non-SCC DFTB (tight binding) run on silicon dioxide [C2], -1.5% uniaxial deformation along [100] finished: volume = 16.1 Å³/atom [experimental value: unstrained SiO2 (P3221): volume 12.57 Å³/atom (diffraction)]